ordered In0.25Ga0.375Al0.375N (#6)
functional: PBE
hole effective mass (harmonic mean over directions): 0.580 m₀

Re2YSiC (#63), +1.5% [001] uniaxial strain
functional: PBEsol
average volume per atom: 15.3 Å³ per atom

Ge2Bi2Se5 (Cm)
functional: PET-MAD-S 1.6 (machine-learned potential)
enthalpy of formation: -0.27 eV per atom

WTa (#166)
functional: PBE
DOS near EF (about ±0.4 eV): 0.733 states/eV per atom
total-energy difference E − E(ordered Cmmm): -7.841 meV per atom

InI (#63)
functional: PET-OMat-S+D3(BJ) (machine-learned potential)
average volume per atom: 35.8 Å³ per atom
experimental value: volume = 37.20 Å³/atom (diffraction)

PdCo3 (#187)
functional: EAM (force field)
Hill-averaged shear modulus GH: 56.90 GPa
Hill Young's modulus EH: 154.2 GPa
C11: 258.7 GPa
C12: 157.5 GPa
C13: 121.4 GPa
C33: 282.1 GPa

ordered Sn1.5Ge0.5C (#119)
functional: LDA
density ρ: 6.588 g/cc
mean nearest-neighbour distance: 2.240 Å
a: 3.264 Å
lattice constant c: 21.43 Å
mean first-shell distance ⟨R⟩ for the Sn site: 2.703 Å

GaB5P6 (P31m)
functional: PET-OMat-S (machine-learned potential)
average volume per atom: 13.0 Å³ per atom

NbTiP2 (#187), 6 GPa
functional: r2SCAN
DOS near EF (about ±0.2 eV): 0.603 states/eV per atom
average band velocity magnitude at EF: 3.963 10⁵ m/s

Ti2NaCAs (#99)
functional: PBEsol
remark: without LO-TO splitting
highest Γ-point phonon frequency: 595 cm-1

ordered Ge1.5Si1.5N4 (#174), (0001) plane strained biaxially by -2%
functional: PBEsol
a: 7.680 Å
lattice constant c: 3.024 Å
density ρ: 4.453 g/cc
mean nearest-neighbour distance: 1.749 Å
shortest center-to-vertex distance in the Si coordination polyhedron: 1.713 Å
longest Si bond length in the first coordination shell: 1.749 Å

Sn3Ni3Ti2Hf (#44), -0.8% [001] uniaxial strain
functional: SevenNet-0+D3(BJ) (machine-learned potential)
average volume per atom: 17.5 Å³ per atom

alpha-cristobalite-like CO2
functional: PBE
calculated minimum direct band gap: 6.885 eV

fcc Au, 6 GPa
functional: EAM (force field)
average volume per atom: 16.4 Å³ per atom
experimental value: Au (Fm-3m) at ambient pressure: volume = 16.96 Å³/atom (diffraction)

HfTi4V2N7 (R3m)
functional: PET-OMat-S (machine-learned potential)
frequency of the lowest Γ-point optical mode (negative values denote imaginary frequencies): 79.23 cm-1

ordered HgS0.25Se0.25Te0.5 (#160)
functional: Stillinger-Weber (force field)
remark: without LO-TO splitting
highest Γ-point phonon frequency: 324 cm-1

Ta6AlSb (Pm-3)
functional: PET-OMAD-S (machine-learned potential)
average volume per atom: 17.6 Å³ per atom

Pr2SnPd2 (P4/mbm), on the lattice of Pr2SnGe2
functional: PBEsol
calculated energy band gap: 0.00 eV

GeO2 (P-3m1)
functional: r²SCAN+D3(BJ)
remark: doubtful: it includes the strain energy of another functional's geometry
enthalpy of formation: -1.69 eV per atom
experimental value: GeO2 (hexagonal, α-quartz type, P3121): formation enthalpy = -132.3 kcal/mol (298 K)

InSc2YN4 (#119), (001) plane strained biaxially by -1%
functional: PBE
energy relative to the unstrained structure: 2.892 meV per atom
avg. in-plane stress (+ = tension): -3.547 GPa

SnSi3C2Ge2 (Pmm2), +1% biaxial strain in the (001) plane
functional: r2SCAN
longest Ge bond length in the first coordination shell: 2.420 Å
out-of-plane strain normal to (001): -0.736 %

ordered Ba0.5Sr0.5ZrO3 (#25), +1.5% [001] uniaxial strain
functional: PBEsol
longest O bond length in the first coordination shell: 2.201 Å
average Poisson strain: -0.355 %

Be3HgS3Se (#156)
functional: PET-OMat-S (machine-learned potential)
frequency of the lowest Γ-point optical mode (negative values denote imaginary frequencies): 32.87 cm-1

CsTaS3 (P63mc), +1% biaxial strain in the (0001) plane
functional: r2SCAN
out-of-plane strain normal to (0001): -0.090 %

ZnAu2Fe9 (#47)
functional: PBE
magnetization M: 1.97 μB/atom

KGeAsCl2 (P-6m2), at 4.5 GPa
functional: PBE
a: 4.250 Å
lattice constant c: 8.466 Å
density ρ: 3.230 g/cc
mean nearest-neighbour distance: 2.590 Å
shortest center-to-vertex distance in the As coordination polyhedron: 2.454 Å
longest As bond length in the first coordination shell: 2.454 Å

TiHf2Se6 (#164), (11-20) plane strained biaxially by +0.8%
functional: PBE+D3(BJ)
average volume per atom: 23.3 Å³ per atom

Mg2CaSb2 (#164)
functional: SevenNet-l3i5 (machine-learned potential)
remark: without LO-TO splitting
highest Γ-point phonon frequency: 211 cm-1

ordered NaMg0.5Cd0.5 (#194), +1.5% [1-100] uniaxial strain
functional: LDA
remark: without LO-TO splitting
highest Γ-point phonon frequency: 204 cm-1

BaSrRuO4 (I4mm), +1% biaxial strain in the (001) plane
functional: PET-MAD-S 1.6 (machine-learned potential)
average volume per atom: 14.5 Å³ per atom

Hf6C5 (#12)
functional: PET-OMAD-S (machine-learned potential)
Hill-averaged shear modulus GH: 142.0 GPa
Hill Young's modulus EH: 343.8 GPa
Hill-averaged Poisson ratio: 0.210
longitudinal wave velocity of the polycrystalline aggregate: 5.519 km s⁻¹
polycrystalline transverse sound velocity: 3.343 km s⁻¹
θD^el: 462.7 K

MgGeO3 (#12)
functional: GLLB-SC
calculated minimum direct band gap: 5.298 eV
experimental value: MgGeO3 (Pbca): optical gap = 5.68 eV (polycrystal, 295 K, diffuse reflectance)